First-principles data

CuSc₂GeO₅ (space group P3m1) was studied in hybrid DFT (HSE06), where its largest spin moment on one atom equals 0.351 μB.
Within DFT (LDA), CdVI₄ (space group C2/m) is found to have a largest spin moment on one atom of 2.466 μB.
ZrMnO₃ (space group R3c) ((0001) plane strained biaxially by +1.5%, remaining dimensions unchanged) was studied in DFT (LDA), where its largest spin moment on one atom equals 4.673 μB.
fluorite AmO₂ was studied in DFT (PBEsol), where its largest spin moment on one atom equals 4.740 μB.
Ni2SiO4 (space group Fd-3m) (-1.5% uniaxial strain along [111]) was studied in hybrid DFT (HSE06), where its largest spin moment on one atom equals 1.712 μB, its energy relative to the unstrained cell equals 1.921 meV/atom and its uniaxial stress, positive in tension equals -4.234 GPa. When unstrained Ni2SiO4 (Pnma) is measured, the ordered moment is 2.03 μB (for Ni, 2 K, neutron powder diffraction).
Within hybrid DFT (HSE06), K2OsBr6 (space group Fm-3m) (+2% uniaxial strain along [111]) (remark: doubtful: the cells may be in different spin or electronic states, so their differences needn't come from the stated change) is found to have a largest spin moment on one atom of 1.620 μB.
MnTiHfSr₃O₉ (space group P3m1) was studied in DFT (r2SCAN), where its largest spin moment on one atom equals 2.769 μB.
Within HSE06+D3(BJ), VSeS (space group Pm) (spins alternating (001) planes) is found to have a largest spin moment on one atom of 1.427 μB.